First-principles data

| crystal | space group | system | functional | remark | average volume per atom [A^3/atom] | lab value |
|---|---|---|---|---|---|---|
| B2Al5P2As5 | R3m, No. 160 | - | GFN1-xTB (tight binding) | - | 19.1 | - |
| Cd3GaN | Pm-3m, No. 221 | - | PET-OMat-S (machine-learned potential) | - | 20.2 | - |
| NbMoN2 | P-3m1, No. 164 | +3% [0001] uniaxial strain | DFT-PBE | - | 10.6 | - |
| iron (Fe) | Fm-3m, No. 225 | - | DFT-PBE | doubtful | 10.2 | volume = 11.58 Å³/atom (diffraction) |
| fcc Ir | Fm-3m | - | DFT-PBE | - | 14.4 | volume = 14.15 Å³/atom (diffraction) |
| ordered TiTa0.5Nb0.5Ru2 | P4/mmm, No. 123 | - | PET-OMat-S (machine-learned potential) | - | 15.3 | - |
| Na2CoV3O10 | Pm, No. 6 | - | PBE+U | - | 13.6 | - |
| RbCSeF3 | P21/c | - | DFT-PBEsol | - | 21.8 | - |
| LaNiGa2 | Cmmm, No. 65 | at 3 GPa | DFT (LDA) | - | 18.2 | - |
| IrCo2Pt | I-4m2, No. 119 | +1% (100) biaxial strain | SevenNet-0 (machine-learned potential) | - | 13.1 | - |
| Sr3Zr2NbO9 | P-3m1, No. 164 | +1.5% [11-20] uniaxial strain | PET-OMat-S (machine-learned potential) | - | 14.3 | - |
| ordered Zr0.8Hf0.2O2 | Immm, No. 71 | at 6 GPa | PET-OMAD-S (machine-learned potential) | - | 10.5 | - |
| Ga3AlPAs3 | Cm | - | DFT-PBE | - | 22.9 | - |
| LiFeF4 | I41/amd, No. 141 | at 7.5 GPa | SevenNet-0 (machine-learned potential) | not the ground state | 10.6 | - |
| yttrium(III) chloride (YCl3) | P63/m, No. 176 | at 2 GPa | DFT-PBEsol | - | 22.0 | YCl3 (C2/m) at ambient pressure: volume = 31.05 Å³/atom (diffraction) |
| ZnHg5S6 | Pm | - | DFT-PBE | - | 25.6 | - |
| Mn3Ir2Al3 | P-6m2, No. 187 | -1% [0001] uniaxial strain | SevenNet-0 (machine-learned potential) | - | 15.4 | - |
| MoSn3S7Te | R3m, No. 160 | - | SevenNet-0 (machine-learned potential) | - | 24.9 | - |
| TiSi4C5 | I-4m2, No. 119 | - | PET-MAD-S 1.6 (machine-learned potential) | - | 10.9 | - |
| 1T-niobium ditelluride | P-3m1, No. 164 | -1.5% (0001) biaxial strain | vdW-DF-C09 | - | 25.9 | unstrained NbTe2 (C2/m): volume = 26.20 Å³/atom (diffraction) |
| Sc2InN3 | C2/m, No. 12 | - | SevenNet-0 (machine-learned potential) | - | 11.9 | - |
| C14 NbCo2 | - | - | DFT-PBEsol | doubtful | 12.3 | NbCo2 (Fd-3m): volume = 12.95 Å³/atom (diffraction) |
| RuCuAl2 | P4/mmm, No. 123 | - | DFT (LDA) | - | 12.7 | - |
| ζ-Fe2N-type tungsten semicarbide | - | -1.6% [001] uniaxial strain | DFT-PBEsol | - | 12.2 | - |